| formula | space group | case | method | remark | result | experiment |
|---|---|---|---|---|---|---|
| AlGaNP | Pm, no. 6 | - | PET-OMat-S (machine-learned potential) | - | bulk elastic modulus 102 GPa | - |
| Pb2V2O7 | Imma | - | r2SCAN meta-GGA | - | total magnetic moment per atom 0.00 μ_B/atom | - |
| MgPb2TeO6 | Fm-3m | +1.5% biaxial strain in the (001) plane | r2SCAN meta-GGA | without LO-TO splitting | highest optical phonon frequency at Γ 759 1/cm | unstrained MgPb2TeO6 (Fm-3m): highest zone-centre phonon = 761 cm⁻¹ (powder, Raman) |
| La2Pd3IrPb4 | P4mm | - | DFT (PBE) | - | DOS near EF (about ±0.2 eV) 0.686 states/eV per atom | - |